At the PBE+D3(BJ) level, Ba<sub>2</sub>CuTe<sub>3</sub> (space group No. 174) (at 8 GPa) shows a calculated band gap E<sub>g</sub> of 0.00 eV.

At the GFN1-xTB (tight binding) level, HfTi4Se10 (space group P-3m1) (at 3 GPa) (remark: doubtful: it relaxed to a cell whose proportions differ from the given one's by over 8%) shows a cell volume per atom of 19.4 Å³/atom.

According to PET-OMat-S (machine-learned potential), NiAg<sub>3</sub> (space group No. 25) has a ΔE<sub>f</sub> of 0.18 eV atom⁻¹.

According to DFT-PBEsol, V<sub>3</sub>Co<sub>3</sub>SnGeSi<sub>2</sub> (space group No. 6) (using the Mo<sub>3</sub>Co<sub>3</sub>SnGeSi<sub>2</sub> cell parameters) (remark: doubtful) has a net spin moment of 0.02 μ_B/atom.

According to DFT-PBEsol, Ba<sub>2</sub>LaAg<sub>3</sub>O<sub>6</sub> (space group No. 123) has a D<sub>calc</sub> of 6.688 g/cm³, a mean NN distance of 2.229 angstrom, a unit-cell parameter a of 4.093 angstrom, a c of 12.35 angstrom and an avg. NN distance at the La site (8 neighbors) of 2.549 angstrom.

According to DFT (r2SCAN), ZrMoSi<sub>4</sub> (space group No. 3) (+1.6% equibiaxial strain in (010)) has a cell volume per atom of 15.2 Å³/atom.

At the SevenNet-l3i5 (machine-learned potential) level, aluminum (Al) (space group No. 141) shows a cell volume per atom of 19.3 Å³/atom. When Al (Fm-3m) is measured, the volume is 16.60 Å³/atom (diffraction).

According to DFT (r2SCAN), InAlSe<sub>3</sub> (space group No. 155) (remark: doubtful: it includes the strain energy of another functional's geometry) has a ΔE<sub>f</sub> of -0.76 eV atom⁻¹.

According to DFT-PBE, CoAl<sub>7</sub> (space group No. 47) (+0.5% equibiaxial strain in (001)) has a cell volume per atom of 15.2 Å³/atom.

According to DFT-PBEsol, a two-dimensional structure of titanium diselenide (TiSe<sub>2</sub>) has an E<sub>vac</sub> − E<sub>F</sub> of 5.34 eV.

At the PET-OMat-S (machine-learned potential) level, VPtSi (space group No. 216) shows a cell volume per atom of 16.5 Å³/atom.

According to DFT-PBE, Ta<sub>6</sub>Mn<sub>4</sub>Al<sub>5</sub> (space group No. 136) has a largest atomic spin magnetic moment of 2.000 μ_B.

At the DFT-PBE level, ordered Ti<sub>0.5</sub>Zr<sub>0.5</sub>O<sub>2</sub> (space group No. 11) shows a D<sub>calc</sub> of 5.060 g/cm³, a mean NN distance of 1.980 angstrom, a unit-cell parameter a of 5.353 angstrom, a lattice constant b of 3.444 angstrom, a c of 7.427 angstrom and a lattice parameter β (conventional cell) of 103.2 deg. As measured, Ti0.5Zr0.5O2 (orthorhombic, Pbcn) has a density of 5.15 g/cm³ (theoretical density from unit cell).

At the DFT-PBE level, cadmium pyroniobate (Cd<sub>2</sub>Nb<sub>2</sub>O<sub>7</sub>) (space group No. 227) shows a cell volume per atom of 13.1 Å³/atom. Experimentally, it has a volume of 12.67 Å³/atom (diffraction).

At the DFT-PBEsol level, L12 Ni<sub>3</sub>Ge (at 2 GPa) shows a cell volume per atom of 10.9 Å³/atom.

At the SevenNet-0 (machine-learned potential) level, BaMnPBi (space group No. 139) shows a cell volume per atom of 27.8 Å³/atom.

At the HSE06@PBE level, beta-tellurium trioxide (-4.5% equibiaxial strain in (0001)) shows a calculated band gap E<sub>g</sub> of 2.69 eV. In the lab, unstrained TeO3 (VF3-type rhombohedral (phase I, beta-TeO3), R-3c) shows a band gap of 3.25 eV (powder).

At the DFT-PBE level, ordered ZnS<sub>0.5</sub>Se<sub>0.5</sub> (space group No. 156) (uniaxially strained by -1.5% along [0001]) shows a cell volume per atom of 21.6 Å³/atom.

At the DFT (r2SCAN) level, LiAgFeNi<sub>3</sub>O<sub>8</sub> (space group No. 160) shows a calculated band gap E<sub>g</sub> of 0.00 eV.

According to DFT-PBE, rhodium (Rh) has a B<sub>0</sub> of 258 GPa. When it is measured, the bulk modulus is 276 GPa (fcc, 298 K, annealed).

According to PBE+D3(BJ), ordered MoS<sub>1.5</sub>Se<sub>0.5</sub> (space group No. 156) has a second-order elastic constant C<sub>33</sub> of 66.18 GPa, a second-order elastic constant C<sub>44</sub> of 21.54 GPa and a ν (Hill average) of 0.205.

According to DFT (r2SCAN), zinc-blende SiGe (space group F-43m) has a calculated band gap E<sub>g</sub> of 0.77 eV. As measured, Si0.5Ge0.5 (alloy, amorphous) has an optical gap of 1.43 eV (film, hydrogenated a-Si,Ge:H, about 50 at.% Ge, magnetron sputtered, Tauc plot).

At the DFT (r2SCAN) level, ordered Ga<sub>0.5</sub>Al<sub>0.5</sub>P (space group No. 156) (uniaxially strained by +0.8% along [0001]) shows a cell volume per atom of 20.5 Å³/atom.

At the DFT-PBEsol level, LiSi<sub>2</sub> (space group No. 164) shows a density of states N(E) averaged over approximately E<sub>F</sub> ± 0.2 eV of 0.387 states/eV per atom and a Fermi velocity averaged over the Fermi surface of 5.617 10⁵ m/s.